DFT results

formula	space group	system	functional	remark	result	measured
Cr3VS8	P63/mmc	-	DFT (r2SCAN)	-	enthalpy of formation -0.78 eV atom⁻¹	-
K3SbTe3Se	R3m	-	r²SCAN+rVV10	-	volume 36.3 Å³/atom	-
half-Heusler ScAgC	-	-	DFT (r2SCAN)	-	net magnetic moment μ 0.00 μB per atom	-
ZrO(CO3)	P21/m	-	r²SCAN+rVV10	-	volume 12.0 Å³/atom	-
Fe2AlSn	P6mm	-	DFT (r2SCAN)	-	largest atomic magnetic moment 2.37 μB; saturation magnetization 0.00 T; magnitude of the spin polarization at the Fermi level 0.00 %; min(E_non-FM) − EFM -14 meV per magnetic atom	-
Nb5VS8	Pbam	-	DFT (r2SCAN)	-	net magnetic moment μ 0.00 μB per atom	-
Mo3PN4	Cm	-	r²SCAN+rVV10	-	enthalpy of formation -0.42 eV atom⁻¹	-
Al2ZrS5	I-4	-	r²SCAN+rVV10	-	enthalpy of formation -1.41 eV atom⁻¹	-
SnMoN	P4/nmm	-	r²SCAN+rVV10	-	volume 15.5 Å³/atom	-
CuAlTeSe	Cc	light: 520, lifetime: 1, gap: HSE06, bands: semilocal	a photovoltaic cell's simulation (drift-diffusion, with HSE06's gap and AMSET on r²SCAN's bands)	-	PCE under a 520 nm laser 58.5 %; open-circuit voltage (VOC) at a laser wavelength of 520 nm 1.67 V; zero-bias spectral responsivity (SR) at a laser wavelength of 520 nm 402 mA/W; fill factor under 520 nm laser illumination 87 %	-
U2NiIr3	P63/mmc	-	the learned potential PET-OMATPES, at its own relaxed structure and not DFT's	-	equilibrium volume predicted by a machine-learned interatomic potential 16.89 Å³/atom; MLIP formation energy (MLIP-relaxed structures) -0.615 eV atom⁻¹; MLIP energy above competing phases (MLIP-relaxed structures) 7 meV/atom	-
Cu2FeSc2RhO7	R3m	-	r²SCAN+U	-	crystal density 5.19 g/cm³; decomposition energy ΔEd (compound minus competing phases) 32 meV/atom	-
AlPO4	P21	-	DFT (r2SCAN)	-	shear modulus 20 GPa; elastic modulus 43 GPa	AlPO4 (α-quartz type, P3121): shear modulus = 33.02 GPa (298 K, Hill average from single-crystal constants, ultrasonic pulse)
CoWO3(BO3)	C2/m	-	r²SCAN+U	-	calculated energy band gap 1.23 eV	-
Na15CaIn4O9F11	Pm	-	hybrid DFT (HSE06)	-	calculated energy band gap 2.61 eV	-
CrNi2Ga2	P-3m1	-	DFT (r2SCAN)	-	enthalpy of formation -0.18 eV atom⁻¹	-
HfIrSiTe6	P2/m	-	r²SCAN+rVV10	-	crystal density 7.11 g/cm³; decomposition energy ΔEd (compound minus competing phases) 52 meV/atom; cohesive energy 4.26 eV atom⁻¹; total DOS at the Fermi energy 0.19 per eV per atom	-
Sc2SnSiSe6	P63/mcm	-	r²SCAN+rVV10	-	volume 26.5 Å³/atom	-
GaSbS3	Pnma	-	hybrid DFT (HSE06)	-	calculated smallest direct band-gap energy Eg,dir 2.23 eV; calculated fundamental gap including spin–orbit effects 2.04 eV	-
NaLaAu2As2	Pnnm	-	r²SCAN+rVV10	-	enthalpy of formation -0.84 eV atom⁻¹	-
MnP-type VS	-	-	DFT (PBEsol)	-	volume 13.0 Å³/atom	volume = 14.11 Å³/atom (diffraction)
HgMoSe2	P-6m2	-	r²SCAN+rVV10	-	volume 22.2 Å³/atom	-
KTlBiF6	P3	-	GW (G₀W₀@HSE06)	-	calculated energy band gap 5.43 eV	-
Ba2RuNbO6	I41/amd	-	DFT (r2SCAN)	-	largest atomic magnetic moment 0.60 μB; saturation magnetization 0.09 T; magnitude of the spin polarization at the Fermi level 100 %; min(E_non-FM) − EFM 7 meV per magnetic atom	-
Fe2O(SO4)2	C2/m	-	r²SCAN+U+rVV10	-	net magnetic moment μ 0.00 μB per atom	-
V2WO7	P21	-	r²SCAN+U+rVV10	-	volume 10.6 Å³/atom	-
Ag2FeSbC2O4F12	Cm	(101) facet	r²SCAN+rVV10	may be polar	surface energy γ 0.33 J m⁻²	-
TbHfTaN4	Pnma	-	DFT (r2SCAN)	4f moments left out	net magnetic moment μ 0.00 μB per atom	-
Bi2Mg9Te6	C2	light: 520, lifetime: 1, gap: HSE06, bands: semilocal	HSE06, with r²SCAN's spin-orbit correction	-	calculated absorber band gap in the cell 1.68 eV	-
YScO2(O2)	Cm	-	DFT (r2SCAN)	-	volume 11.7 Å³/atom	-
LaAgMgSe3	Pmmn	-	r²SCAN+rVV10	-	crystal density 5.35 g/cm³; decomposition energy ΔEd (compound minus competing phases) 72 meV/atom; cohesive energy 4.33 eV atom⁻¹	-
FeCoGe4	P4/nbm	-	DFT (r2SCAN)	-	net magnetic moment μ 0.00 μB per atom	-